Computed values

When Ni$_{6}$Ca$_{2}$GeC [R$\bar{3}$m, no. 166] is calculated with r2SCAN meta-GGA, the spectral extent of optical hyperbolicity is 0.00 eV and the interband ε$_{2}$ averaged over 800–2500 nm is 44.
We ran r2SCAN meta-GGA on Mn$_{2}$CrTi [Fm$\bar{3}$m, no. 225] and found that its absorption cross section per unit volume of a small sphere in water from 400 to 700 nm is 17 μm²/μm³ and its absorption cross section per unit volume of a small sphere in water from 700 to 1350 nm is 5.9 μm²/μm³.
We ran r2SCAN meta-GGA on IrTcHf$_{2}$ [Fm$\bar{3}$m, no. 225] and found that its mean Bader basin volume V$_{Bader}$ of Hf is 12.5 Å³, its mean Bader basin volume V$_{Bader}$ of Tc is 19.7 Å³ and its mean Bader basin volume V$_{Bader}$ of Ir is 23.8 Å³.
When AlGa$_{4}$IrSc [P4/mmm, no. 123] is calculated with r2SCAN meta-GGA, the Sc 3d electron count per atom (filled states) is 2.1, the DOS-weighted average of E − E$_{F}$ over occupied Sc 3d states is -2.45 eV, the Ir 5d electron count per atom (filled states) is 8.1, the DOS-weighted average of E − E$_{F}$ over occupied Ir 5d states is -3.38 eV, the Ga 4s electron count per atom (filled states) is 1.1 and the DOS-weighted average of E − E$_{F}$ over occupied Ga 4s states is -7.02 eV.
We ran r2SCAN meta-GGA on PdNiMg$_{2}$As$_{2}$ [Ibam, no. 72] and found that its formation energy from the elements is -0.55 eV atom⁻¹.
We ran r2SCAN+rVV10 on YLaAs$_{2}$ [R$\bar{3}$m, no. 166] and found that its principal component of the electric field gradient at the lanthanum site is 0.07 ×10²¹ V/m², its EFG asymmetry (La) is 0.00, its absolute value of eQV_zz/h at the lanthanum nucleus is 0.374 MHz, its maximum lanthanum nuclear quadrupole resonance (NQR) frequency is 0.080 MHz, its principal component of the electric field gradient at the yttrium site is -0.09 ×10²¹ V/m² and its EFG asymmetry (Y) is 0.00.
We ran r2SCAN meta-GGA on Zn$_{2}$PtCo [P4/mmm, no. 123] and found that its formation energy from the elements is -0.31 eV atom⁻¹.
When CuLi$_{2}$P$_{4}$O$_{12}$ [P$\bar{1}$, no. 2] is calculated with r2SCAN meta-GGA, the formation energy from the elements is -2.23 eV atom⁻¹.
We ran HSE06 hybrid DFT on LiNaPo [Pnma, no. 62] and found that its calculated E$_{g}$^dir is 1.95 eV, its calculated E$_{g}$^SOC is 1.19 eV and its calculated minimum direct band gap with spin-orbit coupling is 1.19 eV.
We ran r2SCAN meta-GGA on CuGeF$_{6}$ [P2$_{1}$/c, no. 14] and found that its volume per atom is 11.4 Å³ per atom.
We ran r2SCAN meta-GGA on Au$_{4}$Cu$_{2}$Sr [I4/mmm, no. 139] and found that its Cu 3d electron count per atom (filled states) is 9.8, its DOS-weighted average of E − E$_{F}$ over occupied Cu 3d states is -2.35 eV, its Au 5d electron count per atom (filled states) is 9.8 and its DOS-weighted average of E − E$_{F}$ over occupied Au 5d states is -4.55 eV.
When VLaBa$_{2}$O$_{6}$ [Fm$\bar{3}$m, no. 225] is calculated with r2SCAN shifted to the HSE06 gap, the direct absorption edge (α = 10 μm⁻¹) is 3.64 eV, the α at 589 nm (direct transitions only) is 0.00 per μm and the photovoltaic efficiency limit of a 0.5 μm film from direct optical transitions is 3.1 %.
When InNbCo$_{2}$ [P4/mmm, no. 123] is calculated with r2SCAN meta-GGA, the bare conduction-electron plasma energy E$_{p}$ is 2.51 eV, the lowest unscreened intraband plasma energy over electric-field directions is 1.55 eV, the ħω of the lowest plasmon is 14.92 eV, the percentage of solar radiation absorbed by an opaque slab is 48 %, the visible transmittance T$_{vis}$ at a film thickness of 10 nm is 18 % and the spectral extent of optical hyperbolicity is 0.00 eV.
When Ga$_{2}$Fe$_{2}$Sc$_{2}$C [C2/m, no. 12] is calculated with r2SCAN meta-GGA, the modulus of rigidity (G) is 62.9 GPa, the modulus of elasticity in tension is 158 GPa, the negative ratio of transverse to axial strain is 0.26, the crystallographic density D$_{x}$ is 5.61 g/cm3, the bulk modulus is 109 GPa and the universal anisotropy is 0.70.
When C$_{8}$H$_{8}$CuN$_{10}$O$_{4}$ [P2$_{1}$/c, no. 14] is calculated with r2SCAN+rVV10, the total magnetic moment per atom is 0.03 Bohr magnetons per atom.
We ran r2SCAN meta-GGA on Ni$_{5}$AgSe$_{8}$ [F$\bar{4}$3m, no. 216] and found that its total magnetic moment per atom is 0.09 Bohr magnetons per atom.
When Zn$_{9}$Au$_{2}$Sr [I4$_{1}$/amd, no. 141] is calculated with r2SCAN meta-GGA, the Sr-4d N(E$_{F}$) per eV per Sr atom is 0.83, the Au-5d N(E$_{F}$) per eV per Au atom is 0.060 and the Zn-3d N(E$_{F}$) per eV per Zn atom is 0.006.
When Ca2PtSi2 [C2/m] is calculated with r2SCAN meta-GGA, the bulk resistivity times mean free path along the axis where the product is largest is 55.6 ×10⁻¹⁶ Ω m².
When Sn$_{5}$Rh$_{3}$La$_{2}$ [Cmc2$_{1}$, no. 36] is calculated with r2SCAN meta-GGA, the volume per atom is 22.3 Å³ per atom. Measurements on Sn5Rh3La2 (Ibam) find a volume of 22.12 Å³/atom (diffraction).
We ran HSE06 hybrid DFT on BaNiSe$_{2}$O$_{6}$ [Pnma, no. 62] and found that its max abs(m) in Ni atomic spheres is 1.73 μ_B.
When calcium peroxide [C2/c, no. 15] is calculated with HSE06 hybrid DFT, the calculated band-gap energy is 5.17 eV.
We ran r2SCAN meta-GGA on coesite (silicon dioxide) [C2/c, no. 15] and found that its mean Bader basin volume V$_{Bader}$ of Si is 2.7 Å³ and its mean Bader basin volume V$_{Bader}$ of O is 15.8 Å³.
When TlMn$_{3}$B$_{4}$O$_{12}$ [C2, no. 5] is calculated with HSE06 hybrid DFT, the calculated band-gap energy is 1.95 eV.
When cubic lanthanum aluminum oxide is calculated with r2SCAN meta-GGA, the electron DOS effective mass is 0.91 m_e, the N$_{C}$ (300 K) is 2.2e+19 per cm³, the energy separation to the next conduction band is 0.00 eV, the effective mass of a hole (m*$_{h}$) is 1.6 m_e, the m*$_{DOS}$,h is 7.0 m_e and the effective density of states at the valence band edge at 300 K is 4.7e+20 per cm³.